{"compound": "tetragonal CeScSi", "space_group": "I4/mmm", "system": "(001)-plane biaxial strain: -3%, cell clamped out of plane", "method": "DFT-PBEsol", "net spin moment [Bohr magnetons per atom]": 0.18}
{"compound": "rhombohedral Li8SF6", "space_group": "R-3", "method": "r2SCAN+D4", "electron effective mass [mₑ]": 0.67}
{"compound": "CaMgTl2Br3Cl3", "space_group": "P1", "method": "DFT-r2SCAN", "remark": "doubtful", "incompressibility [GPa]": 30}
{"compound": "monoclinic BiNbO4", "space_group": "C2", "method": "DFT-r2SCAN", "strong optical absorption onset E_onset at 10 μm⁻¹ [eV]": 3.908, "power reflection coefficient at 589 nm [%]": 17.27, "n(589 nm)": 2.422, "imaginary part of the refractive index at 589 nm": 0.000, "n(193 nm)": 1.943, "imaginary part of the refractive index at 193 nm": 1.426}
{"compound": "ScSb3Se2Te4", "space_group": "R3m", "method": "r2SCAN+D3(BJ)", "mean atomic volume [Å^3/atom]": 30.0}
{"compound": "SrCaTe2", "space_group": "R-3m", "method": "optB88-vdW", "total energy with respect to the P4/mmm structure [meV/atom]": -14.93}
{"compound": "CdTe", "method": "DFT-PBEsol", "a [angstrom]": 6.502, "volumetric mass density [g/cm³]": 5.799, "avg. NN distance r_NN [angstrom]": 2.816, "average distance between Te and its 4 nearest neighbours [angstrom]": 2.816, "experiment": "a = 6.477 Å, density 5.849 g/cm³"}
{"compound": "monoclinic BePbS2", "space_group": "C2/m", "method": "DFT-r2SCAN", "remark": "doubtful: it relaxed to a cell whose proportions differ from the given one's by over 8%", "reciprocal of the direction-averaged inverse hole effective mass [mₑ]": 0.508}
{"compound": "monoclinic In4Sn", "space_group": "C2/m", "system": "+1.5% biaxial strain parallel to (001)", "method": "AM05", "mean atomic volume [Å^3/atom]": 26.5}
{"compound": "orthorhombic Sc3GaO", "space_group": "Pmmm", "method": "MACE-MPA-0 (machine-learned potential)", "heat of formation [eV per atom]": -1.47}
{"compound": "tetragonal ordered Sc3Hf0.5Zr0.5Cu2", "space_group": "I4/mmm", "method": "DFT (LDA)", "electronic density of states near the Fermi level (within about 0.4 eV) [states/eV per atom]": 1.048}
{"compound": "hexagonal GdCuO2", "space_group": "P63/mmc", "system": "at p = 1.5 GPa", "method": "DFT-HSE06", "remark": "without LO-TO splitting", "highest optical phonon frequency at Γ [cm^-1]": 733}